Computed values

antifluorite dirubidium sulfide was studied in PET-OMAD-S (machine-learned potential), where its average volume per atom equals 37.6 A^3/atom. As measured, it has a volume of 37.31 Å³/atom (diffraction).